First-principles data

Within r2SCAN meta-GGA, MgGeSb2 in Pna21 is found to have a ρ_calc of 4.486 g/cm3, a mean nearest-neighbor separation of 2.682 Å, a lattice parameter a of 7.631 Å, a b-axis lattice constant of 9.025 Å, a lattice constant c of 7.319 Å and a mean bond length between the Sb site and its 4 nearest neighbours of 2.739 Å. Within rVV10, AlB2P3 in P3m1 is found to have a ρ_calc of 2.385 g/cm3, a mean nearest-neighbor separation of 2.070 Å, a lattice parameter a of 3.259 Å, a lattice constant c of 21.42 Å and a mean bond length between the P site and its 3 nearest neighbours of 2.070 Å. Within r2SCAN meta-GGA, LaC6 in Pm-3m is found to have a ρ_calc of 4.698 g/cm3, a mean nearest-neighbor separation of 1.553 Å, a lattice parameter a of 4.209 Å and a mean bond length between the C site and its 5 nearest neighbours of 1.904 Å. Within DFT (PBE), Sr2N in R-3m is found to have a ρ_calc of 3.510 g/cm3, a mean nearest-neighbor separation of 2.611 Å, a lattice parameter a of 3.850 Å, a lattice constant c of 20.93 Å and a mean bond length between the Sr site and its 3 nearest neighbours of 2.611 Å. Measurements on it find a density of 3.547 g/cm³ (X-ray) and a = 3.85 Å. Within DFT (PBE), InGaO3 in P63/mmc is found to have a ρ_calc of 6.450 g/cm3, a mean nearest-neighbor separation of 2.015 Å, a lattice parameter a of 3.365 Å, a lattice constant c of 12.21 Å and an average O-site bond length (first coordination sphere) of 2.100 Å. In the lab, it shows a = 3.31, c = 12.039 Å (diffraction). Within DFT (PBEsol), HPTe3 in R-3 is found to have a ρ_calc of 6.403 g/cm3, a mean nearest-neighbor separation of 2.352 Å, a lattice parameter a of 6.972 Å, a lattice constant c of 15.33 Å and a mean bond length between the P site and its 6 nearest neighbours of 2.816 Å. Within r2SCAN meta-GGA, Zr3Al3C5 in P63/mmc is found to have a ρ_calc of 5.134 g/cm3, a mean nearest-neighbor separation of 2.143 Å, a lattice parameter a of 3.348 Å, a lattice constant c of 27.63 Å and a mean bond length between the Zr site and its 6 nearest neighbours of 2.392 Å. Experiment gives Zr3Al3C5 (P63/mmc) a density of 5.02 g/cm³ (ceramic) and a = 3.347, c = 27.642 Å (powder, X-ray diffraction). Within DFT (PBEsol), Ga3SbAs2 in P3m1 is found to have a ρ_calc of 5.394 g/cm3, a mean nearest-neighbor separation of 2.481 Å, a lattice parameter a of 4.116 Å, a lattice constant c of 10.09 Å and a mean bond length between the Sb site and its 4 nearest neighbours of 2.593 Å.